Computed values

NbNiSi (Cmcm) by r²SCAN -> bulk modulus B 228 GPa
Be8Pd7Fe (Fd-3m) by r²SCAN -> magnetic moment per atom 0.00 μB/atom
Mn2Ga6P (P2221) by r²SCAN -> magnetic moment per atom 0.00 μB/atom
spinel cadmium indium sulfide by HSE -> calculated energy band gap 2.21 eV; vs experimental value: band gap = 2.3 eV (thiospinel, powder, UV-vis/NIR diffuse reflectance)
RuCo4La (P-6m2) by r²SCAN -> mass density 8.51 g cm⁻³, E_compound − E_competing phases 136 meV per atom, cohesive energy (E_coh) 4.80 eV/atom, electronic density of states at the Fermi level N(EF) 1.02 per eV per atom
lanthanum oxyselenide (La2O2Se) (I4/mmm) by DD-RSH-CAM with spin-orbit coupling -> calculated energy band gap 3.79 eV
ordered Cs0.5Li0.5Ge (Fd-3m) by r²SCAN -> volume per atom 31.3 Å³ per atom
BiK3O4 (P2/c) by r²SCAN -> O2 release energy 1.65 eV per molecule, weight fraction released as O2 in the first step 4.1 %